Task: estimate the a collision-limit estimate on r2SCAN-D4//PBE0-D3(BJ) result for the gas-phase reaction SiF3(NMe2) → SiF2(NMe2) + F (remark: not checked against measurements).
Answer: common logarithm of an upper bound on the high-pressure-limit rate constant in s⁻¹ at 200 °C -55.0, common logarithm of an upper bound on the high-pressure-limit rate constant in s⁻¹ at 300 °C -42.4 and common logarithm of an upper bound on the high-pressure-limit rate constant in s⁻¹ at 400 °C -33.5

Task: estimate the DFT-HSE06 result for oxygen vacancy with incorporated nitrogen near the interface between amorphous Al2O3 and the amorphous InGa3Zn2O8 beneath it (at a depth of 1.1 Å in amorphous InGa3Zn2O8 from interface 1) (remark: one site in one model; its depth differs with its charge; this method missed its lab check).
Answer: A_iso(14N) of the atom with the highest spin population, q = +4 49.7 MHz

Task: estimate the r2SCAN+rVV10 result for tetragonal (P42/nmc) HfO2:Al,F with Al at a cation-site fraction of 12.5% and F at an anion-site fraction of 6.25% (no applied stress, one SQS realization with cell contents Hf28Al4O60F4) (remark: the tetragonal cell is distorted, and is tetragonal only on average).
Answer: calculated density 9.747 g cm⁻³

Q: What does r2SCAN-D4//ωB97X-D3(BJ) give for the gas-phase dissociation IrOCl → IrO + Cl (remark: not checked against measurements; a ground state's spin is unsure)?
A: The bond dissociation energy at 0 K is 4.32 eV.

Q: What does DFT-r2SCAN give for Ge substituting for Al at the I2 intrinsic stacking fault on (0001) in hexagonal AlN [P63mc, no. 186] (defect charge of +1) (remark: not checked against measurements)?
A: The dopant segregation energy at the site closest to the fault plane, taken from the side of the polar fault with the lower dopant energy, negative values meaning segregation is favored is 0.227 eV and the minimum segregation energy over sites near the planar fault, for the side of the polar fault on which the defect has the lower energy, negative if bound to the fault is 0.003 eV.

Q: What does rev-vdW-DF2 give for SiMe2Cl2 adsorbed on bare NiSi(010), in the setting Pnma, whose b is the shortest axis (molecular adsorption, coverage 0.89 nm⁻²) (remark: not checked against measurements; may include a relaxation of the slab itself; the thin slab distorts; the surface is metastable, as it has a lower form; at best metastable, as a reacted form is lower in r2SCAN+rVV10)?
A: The energy of adsorption, negative when adsorption is favorable is -0.57 eV.

Q: What does vdW-DF2 give for H2O adsorbed on bare TiN(100) (coverage 0.86 per nm², intact)?
A: The shortest bond length between an O atom of the adsorbate and an Ti atom of the surface is 2.36 Å.

Q: What does PBEsol + Boltzmann transport give for CaSi2 (R-3m) (0001) plane, Si-terminated, no roughness or adsorbates (termination whose next layer down is (Si) at a depth of 0.95 Å, minimal surface unit cell) (remark: the same calculation in r2SCAN missed its lab check on pure metals)?
A: The surface diffuseness 1 − p (0 = fully specular) is 0.144, the one surface's contribution to (ρ − ρ0)d in a thick film is 4.18 μΩ cm nm, the fraction of drift momentum lost in electron scattering, 1 - p, before relaxation (0 if specular) is 0.144 and the surface-scattering contribution to the resistivity–thickness product per surface, thick-film limit, for fully diffuse scattering (p = 0) is 29.00 μΩ cm nm.

Task: estimate the HISS result for one N atom replacing one O atom in amorphous In-Zn oxide (In:Zn atomic ratio 1:1) (O site with Zn–O = 1.93 Å and In–O = 2.11, 2.13, 2.62 Å before defect formation, EF = E_CBM, chemical potentials from ½N2 and ½O2) (remark: a learned potential made the glass; not checked against measurements, and a related check on crystals missed; a single hole may be bound too weakly; one site in one model).
Answer: formation energy at charge 0 4.72 eV

Task: estimate the r2SCAN+rVV10 on rev-vdW-DF2 geometries result for an ordered monolayer of the amine C10H6F17N (R-NH2 → RNH2*, R = 1H,1H,2H,2H-perfluorodecyl) on clean (001) surface of monoclinic WO3 (remark: not checked against measurements; a small difference, which magnifies errors).
Answer: energy change per molecule added on taking the packing density from 1.84 to 3.69 per nm² (negative if energy is released) -2.3 eV

Q: What does r2SCAN with semicore states give for an In atom (bonded to 6 O at 2.13 to 2.32 Å) in amorphous InGaO_x (In/Ga = 3/1) (defect-free, melt-quenched sample 4) (remark: such values missed their lab check, which had only other elements; a learned potential made the glass; the sign means little, as η is near 1)?
A: The ¹¹⁵In nuclear quadrupole coupling constant (C_Q) is 184 MHz.

Q: What does rev-vdW-DF2 give for the surface reaction cyclo[C(CHCH)CHCHCHCHCH](ads) → cyclo[C(CHC)CHCHCHCHCH](ads) + H(ads) on Ru(0001) (remark: this method missed its lab check)?
A: The Ea from the adsorbed reactant is 0.35 eV.

Task: estimate the scalar-relativistic LDA result for an isolated neutral N–Sn atom pair (lowest electronic state found, relative to the separated-atom limit) (remark: not checked against measurements).
Answer: V(r = 1.6 Å) -2.667 eV and V(r = 1.8 Å) -4.095 eV

Task: estimate the DD-r2SCAN + one-dimensional multiphonon theory with HSE06 coupling result for Cd substituting for Si in beta-Si3N4 (overall spin moment 2 μB when the defect charge is 0, 1 μB when it is -1) (remark: the spin is unsure; from an extrapolated curve; near or past the s-wave limit, so it only shows fast capture; such values missed their lab check badly, and real capture can be far faster).
Answer: direct multiphonon hole capture cross-section at 300 K, charge state -1 1.3e-13 cm²

Task: estimate the HSE06 on r2SCAN geometries result for an O atom (bonded to 2 In and 2 Zn; 3.68 Å from the defect) at an O vacancy holding one H (charge +1; as H on metal; the missing O was bonded to 1 In, 1 Ga and 1 Zn; nearest metals Ga at 1.5 Å, Zn at 2.4 Å, In at 3.3 Å, Zn at 3.4 Å and Zn at 3.4 Å) in low-density a-InGaZnO4 (ρ = 5.24 g/cm³) (remark: such values missed their lab check; a learned potential made the glass).
Answer: ¹⁷O quadrupolar coupling constant C_Q 2.59 MHz

Q: What does transition-state theory on HSE06-D3(BJ)//r2SCAN+rVV10 with a CCSD(T) cluster correction give for the etch step (*O)2SiF2 + CH3F(g) → (*O)SiF3 + *OCH3 (CH3F breaking the Si-O back bond; once the site has reacted with 1 HF) on α-cristobalite SiO2(101) with a surface F concentration of 4.9 × 10¹⁴ atoms/cm² (1.63 nm² slab model) (remark: r2SCAN+rVV10 missed its lab check on barriers)?
A: The log10 of the reaction rate per free site in s⁻¹ from the gas phase at 1 Torr and 25 °C is -43.1, the log10 of the reaction rate per free site in s⁻¹ from the gas phase at 1 Torr and 250 °C is -23.8, the log10 of the reaction rate per free site in s⁻¹ from the gas phase at 1 Torr and 600 °C is -13.3, the log10 of the rate constant in s⁻¹ for reaction from the adsorbed state at 25 °C is -37.0 and the log10 of the rate constant in s⁻¹ for reaction from the adsorbed state at 250 °C is -16.4.

Q: What does HSE06-D3(BJ)//r2SCAN+rVV10 give for the reaction C2H2(g) → C2H2* (addition to dangling bonds; one C atom bonds to the bare site) at a bare C atom on otherwise H-terminated diamond (111) surface (H adsorbed on a neighbouring C atom, 0.88 nm² slab cell) (remark: r2SCAN+rVV10 missed its lab check on barriers)?
A: The Ea (relative to the adsorbed state) is 0.35 eV, the energy of the transition state above the separated reactants is 0.11 eV, the Ea,rev is 1.22 eV and the overall barrier height, largest energy difference between any state and a later, higher one is 0.35 eV.

Q: What does B2GP-PLYP-D3(BJ)//ωB97X-D3(BJ) give for the gas-phase dissociative ionization e⁻ + Cu(CNMe) → Cu + CNMe⁺ + 2 e⁻ (CNMe: methyl isocyanide) (remark: not checked against measurements)?
A: The minimum energy thermochemically required for the reaction at 0 K is 12.05 eV.

Task: estimate the ωB97X-D3(BJ) result for gaseous GeCp2 (name: bis(cyclopentadienyl)germanium).
Answer: Hirshfeld charge of the germanium atom 0.31 e and net charge on each Cp ligand from Hirshfeld population analysis -0.15 e

Task: estimate the DFT-HSE06 result for oxygen vacancy near the a-HfO2/a-In3GaZn2O8 interface (interface 1, depth 2.9 Å into a-In3GaZn2O8, CN(Ga) = 2, CN(In) = 2) (remark: one site in one model).
Answer: net magnetic moment (spin only) in charge state 0 0.00 μ_B and d(In–In), shortest across the vacancy in the 0 charge state 2.89 Å

Task: estimate the transition-state theory on HSE06-D3(BJ)//r2SCAN+rVV10 result for the reaction O-H* + HfI4 → O-HfI3* + HI on native oxide of molybdenum, modeled as amorphous MoO3 with 4.1 OH per nm² (at a gas pressure of 10 Pa, in a 1.46 nm² simulation cell) (remark: r2SCAN+rVV10 missed its lab check on sticking probabilities; one patch of a glass that a learned potential made).
Answer: log10 of the backward rate constant (s⁻¹) at 250 °C 8.2 and log10 of the fraction of impinging molecules that react at 250 °C 0.0

Q: What does rev-vdW-DF2 with spin-orbit coupling give for a 180°-twisted PtS2 bilayer with AbC AcB stacking (registry given bottom first, anions in caps, symmetric dual-gate FET doping, electronic T = 300 K, frozen ions) (remark: not checked against measurements)?
A: The carrier fraction in layer 1 (counted from the bottom) at 0.3×10¹³ cm⁻² electron doping is 0.39, the carrier fraction in layer 2 (counted from the bottom) at 0.3×10¹³ cm⁻² electron doping is 0.61, the carrier fraction in layer 1 (counted from the bottom) at 1×10¹³ cm⁻² electron doping is 0.40, the carrier fraction in layer 2 (counted from the bottom) at 1×10¹³ cm⁻² electron doping is 0.60, the carrier fraction in layer 1 (counted from the bottom) at 3×10¹³ cm⁻² electron doping is 0.41 and the carrier fraction in layer 2 (counted from the bottom) at 3×10¹³ cm⁻² electron doping is 0.59.

As measured, RhSi (Pnma) has a = 5.552, b = 3.064, c = 6.374 Å (single crystal, single-crystal X-ray diffraction, on the paper's own axes).
Task: estimate the DFT-r2SCAN result for orthorhombic RhSi [Pnma, no. 62] (cell setting with b < a < c).
Answer: a 5.545 Å, unit-cell parameter b 3.090 Å and c-axis length 6.379 Å

Task: estimate the DFT-HSE06 result for Ni substituting for Si in 3C-SiC [F-43m, no. 216] (most favourable atomic arrangement for each defect charge) (remark: not checked against measurements).
Answer: defect relaxation volume in charge state -1 at EF = E_VBM 3.1 Å³, V_rel (q = -1, EF = CBM) 3.5 Å³, biaxial strain coefficient of the formation energy ((001) plane, tensile strain positive) in charge state -1, Fermi energy at the valence-band maximum -59 meV/% and rate of change of formation energy with axial tensile strain, stress applied along [110] only, charge -1, electron chemical potential at the valence band maximum -31 meV/%

Task: estimate the B2GP-PLYP-D3(BJ)//ωB97X-D3(BJ) result for the gas-phase dissociative ionization e⁻ + InMe2(CF3) → InMe2⁺ + CF3 + 2 e⁻ (remark: not checked against measurements).
Answer: minimum energy thermochemically required for the reaction at 0 K 8.53 eV

Task: estimate the DFT-HSE06 result for an O atom (bonded to 2 Si at 1.62 to 1.63 Å with an angle of 128°; 5.8 Å into the amorphous SiO2 from the interface) in a stack of SiO2 on Si3N4 (model 2) (remark: one small model of the interface).
Answer: O IAO charge (ground state) -0.93 e

Q: What does rev-vdW-DF2 give for the reaction Mo(CH3C(CH2)(CH3)N)* → Mo* + CH3C(CH2)(CH3)N* on Si-terminated hexagonal MoSi2(10-11) (remark: this method missed its lab check; the saddle has no imaginary mode on a rigid slab; the surface itself rearranges; the barrier may be too low, as DFT didn't follow the whole path; a much lower path may exist)?
A: The Ea from the adsorbed reactant is 1.59 eV.

Q: What does DFT-r2SCAN give for an O atom (bonded to 1 In and 3 Zn; 3.29 Å from the defect) at an O vacancy holding one H (charge -1; as H on metal; the missing O was bonded to 1 Ga and 2 Zn; nearest metals Ga at 1.8 Å, Zn at 2.0 Å, Zn at 2.6 Å, Zn at 3.2 Å and Zn at 3.7 Å) in amorphous multicomponent oxide with In, Ga and Zn cations in a mole ratio of 1:1:2 (remark: such values missed their lab check; a learned potential made the glass; it may ionize in a larger cell; metals trap two of the electrons, and in HSE06 such forms are almost never as stable as charge +1; includes a lasting rearrangement of the glass)?
A: The ¹⁷O quadrupolar coupling constant C_Q is 1.98 MHz and the EFG asymmetry parameter η is 0.58.

Task: estimate the rev-vdW-DF2 result for the reaction Ni(Me-amd)* → Ni* + Me-amd* on Al/Ni-terminated NiAl(110) precovered with 4.3 CN per nm² (0.94 nm² cell, Me-amd: N,N'-dimethylacetamidinate) (remark: the saddle has no imaginary mode on a rigid slab; the layer rearranges into a higher form than its reference, and a lower one may exist; the search may have missed a lower arrangement of the layer).
Answer: Ni-N bond length in the transition state (breaking bond) 2.42 Å, net charge on the adsorbate at the saddle point (Bader partitioning) -0.45 e and zero-point energy contribution to the forward activation barrier 0.00 eV

Task: estimate the rev-vdW-DF2 result for P in place of one Ti atom 1.3 Å below the Al-terminated Al3Ti(110) surface (P relaxes off the site).
Answer: height h of P above the top atoms of the bare surface 0.36 Å, off-site displacement of P 1.74 Å, shortest d(P–Al) 2.37 Å, Bader effective charge of P -1.78 e and Δr_max (host atoms) 0.43 Å

Q: What does rev-vdW-DF2 give for Al(N(CH3)2)2(Me-amd) adsorbed on Al-terminated θ-CuAl2(001) (Me-amd: N,N'-dimethylacetamidinate) (remark: this method missed its lab check)?
A: The Ead (negative = bound) is -2.57 eV and the reaction energy to form it from solid aluminum and gaseous CH4, NH3 and H2 is 4.14 eV.

Task: estimate the ωB97M-V//ωB97X-D3(BJ) result for the gas-phase abstraction Ir(EtCp)(cod) + H → Ir(cyclo[C(CH2CH2)CHCHCHCH])(cod) + H2 (cod: 1,5-cyclooctadiene) (remark: this method missed its lab check on activation energies).
Answer: ΔH‡ (298 K, doublet path, vs. separated reactants) 36.9 kJ mol⁻¹